Simulation summary

HfGe<sub>3</sub>O<sub>8</sub> (space group P2); DFT-PBEsol; volume: 10.0 Å3/atom
VMo<sub>5</sub>ZrN<sub>7</sub> (space group R3m); r2SCAN+rVV10 (remark: doubtful: it includes the strain energy of another functional's geometry); enthalpy of formation: -0.61 eV atom⁻¹
Na<sub>2</sub>Hg<sub>2</sub>CaBi<sub>2</sub> (space group R-3m); DFT-r2SCAN; mass density: 7.151 g cm⁻³; ⟨d<sub>NN</sub>⟩: 3.195 Å; unit-cell edge length a: 5.225 Å; c: 26.66 Å; mean distance d<sub>avg</sub> of the 3 nearest atoms from the Hg site: 3.104 Å
C<sub>6</sub>H<sub>21</sub>AlN<sub>3</sub>P (space group Cc); HSE06+D3(BJ); theoretical energy band gap: 5.85 eV
TiMo<sub>2</sub>Mn (space group F-43m); DFT-r2SCAN; volume: 14.4 Å3/atom
Ba<sub>4</sub>SbTe<sub>2</sub>I (space group I4/mmm); DFT-PBEsol; theoretical smallest direct gap: 0.515 eV
RbSc<sub>5</sub>Te<sub>4</sub>Se<sub>4</sub> (space group Cm), ε<sub>biax</sub> = +2.4% in the (001) plane; DFT-HSE06; theoretical energy band gap: 1.51 eV
Ruddlesden-Popper Ba<sub>4</sub>Zr<sub>3</sub>S<sub>10</sub> (space group I4/mmm); PBE0+SOC; theoretical energy band gap: 1.87 eV
SnGeO<sub>3</sub> (space group P-31m); r2SCAN+rVV10 (remark: doubtful); m<sub>h</sub>* (harmonic average over directions): 3.342 mₑ
Al<sub>3</sub>PAs<sub>2</sub> (space group Immm); r2SCAN+D4; enthalpy of formation: -0.31 eV atom⁻¹
BaSiSb2O8 (space group C2/m); SevenNet-0 (machine-learned potential) (remark: without LO-TO splitting); highest optical phonon frequency at Γ: 827 cm^-1
FeCo2Ga (space group Fm-3m), at 6 GPa; DFT-r2SCAN; net magnetization: 1.27 Bohr magnetons per atom; vs experiment: FeCo2Ga (Fm-3m) at ambient pressure: saturation moment per atom = 1.292 μB
VAu<sub>3</sub> (space group Pm-3m); PET-OMat-S (machine-learned potential); enthalpy of formation: 0.08 eV atom⁻¹
Hf4ZrS9Te (space group P3m1), -0.5% biaxial strain in the (0001) plane; HSE06+D3(BJ); near-Fermi-level density of states (DOS, window half-width ≈ 0.4 eV): 0.147 states/eV per atom
In<sub>4</sub>SiO<sub>8</sub> (space group C2/m); SevenNet-0 (machine-learned potential) (remark: without LO-TO splitting); highest optical phonon frequency at Γ: 882 cm^-1
MnIrO<sub>4</sub> (space group P2/m), ε<sub>biax</sub> = +2% in the (100) plane; rVV10; volume: 11.7 Å3/atom
carbon dioxide (space group P4<sub>2</sub>/mnm), pressure: 2 GPa; PET-MAD-S 1.6+D3(BJ) (machine-learned potential); volume: 12.3 Å3/atom; vs experiment: CO2 (Pa-3) at ambient pressure: volume = 14.82 Å³/atom (150 K, diffraction)
HfMn<sub>2</sub>Zn<sub>3</sub> (space group P4/mmm); DFT-r2SCAN (remark: not the ground state); C13: 89.32 GPa; C33: 98.43 GPa; C44: 94.69 GPa; largest on-site spin moment: 3.893 μB; Poisson's ratio (Hill): 0.312
BaTa<sub>2</sub>S<sub>6</sub> (space group C2/m), ε<sub>biax</sub> = -1% in the (100) plane; DFT-r2SCAN; volume: 26.7 Å3/atom
tristrontium dibismuthide (space group P-3m1); HSEsol; theoretical energy band gap: 0.63 eV
Sc2AsPO6 (space group R3m); DFT-PBEsol; theoretical smallest direct gap: 3.601 eV
ZrHf<sub>2</sub>SiC<sub>4</sub> (space group R3m); DFT-r2SCAN; enthalpy of formation: -0.58 eV atom⁻¹
cubic perovskite lead(II) titanate; MN15-L; theoretical smallest direct gap: 2.241 eV
Sb<sub>5</sub>Ga<sub>3</sub>As<sub>8</sub> (space group Pmm2); DFT-HSE06; theoretical energy band gap: 0.00 eV